Computed values

CaCu2SiTe4 [I-42m, #121]
functional: PBEsol
remark: without LO-TO splitting
top zone-centre optical mode: 354 cm^-1

Sr2CuO3 [Immm]
functional: optB88-vdW
density of states within about 0.2 eV of the Fermi energy: 0.124 states/eV per atom

Pb2HgSTe2 [P-3m1]
functional: HSE06
remark: doubtful
calculated bandgap energy: 0.44 eV

Pt2CoNiCu2Al4 [Cm]
functional: EAM (force field)
arithmetic mean of the Voigt and Reuss shear moduli: 38.13 GPa
isotropic Young's modulus in the Voigt–Reuss–Hill (VRH) scheme: 102.7 GPa
maximum zone-centre phonon frequency ω_max of the modelled cell: 327.1 cm^-1
mixing energy relative to PtNiCuAl2 and PtCoCuAl2 in the P3m1 structure: -0.039 meV/atom
polycrystalline Poisson's ratio ν (Hill average): 0.346
polycrystalline longitudinal elastic wave velocity vl: 4.389 km/s

CsKPtC2 [P3m1]
functional: LAK
calculated bandgap energy: 1.37 eV

titanium zirconium tantalum nitride (TiZrTa2N4) [Pmm2, #25]
functional: r2SCAN+rVV10
atomic volume: 10.6 A^3/atom

magnesium cadmium tin sulfide (MgCdSnS3) [P3m1, #156], +1% (11-20) biaxial strain, out-of-plane dimension fixed
functional: PBEsol
lowest zone-center optical phonon frequency (negative if imaginary): 62.35 cm^-1

calcium gold silicide (CaAuSi2) [P63/mmc, #194]
functional: AM05
atomic volume: 19.7 A^3/atom

kesterite CZTSe [I-4, #82]
functional: PBEsol
atomic volume: 22.6 A^3/atom
measured: Cu2ZnSnSe4 (I-42m): volume 22.93 Å³/atom (diffraction)

tetragonal bismuth oxychloride
functional: SCAN+rVV10
E_form: -1.37 eV atom⁻¹
measured: formation enthalpy -87.3 kcal/mol (298 K)

SnSiO4 [I-4, #82], uniaxial strain ε = -3.6% along [100]
functional: N12
calculated bandgap energy: 3.64 eV

tin germanide (Sn3Ge5) [I-42m, #121]
functional: GFN1-xTB (tight binding)
remark: doubtful: the cell and its end members may not have kept one structure
mixing enthalpy (reference states: Sn and Ge, both in space group I41/amd): -228.7 meV/atom

hafnium tin selenide (HfSnSe4) [P2/m, #10], fixed HfTiSe4 cell
functional: r2SCAN+D3(BJ)
lowest zone-center optical phonon frequency (negative if imaginary): 44.98 cm^-1

HfRhNiSn intermetallic [F-43m, #216]
functional: PBEsol
E_form: -0.63 eV atom⁻¹

Cd4Cu4As3P [I4mm], on the lattice of Mg4Cu4As3P
functional: PBEsol
lowest zone-center optical phonon frequency (negative if imaginary): 44.20 cm^-1

SiGe4C [P3m1, #156], uniaxial strain ε = +2.25% along [1-100]
functional: r²SCAN
remark: without LO-TO splitting
top zone-centre optical mode: 644 cm^-1